With PET-OMat-S+D3(BJ) (machine-learned potential), we obtain for Na2H11PO8 (Pmn21) (-1.5% uniaxial strain along [100]) a volume of 9.4 Å³ per atom. When unstrained Na2H11PO8 (Pmn21) is measured, the volume is 9.40 Å³/atom (diffraction).

With r2SCAN+rVV10, we obtain for C6H8I2N2Ni (P2/c, monoclinic) a formation energy of -0.20 eV per atom.

Calculations on Ni3Cu7 (C2/m, monoclinic) (+2% (010) biaxial strain) with r2SCAN yield a lattice constant a of 13.01 Å, a lattice constant b of 3.454 Å, a lattice constant c of 5.108 Å, a density of 9.184 g/cm³, a mean distance to the nearest neighbour of 2.487 Å and a shortest distance from Ni to its first shell of neighbours of 2.479 Å.

With HSE06, we obtain for MnFe3PtNi (Pmm2) (at 5 GPa) a theoretical band gap of 0.00 eV.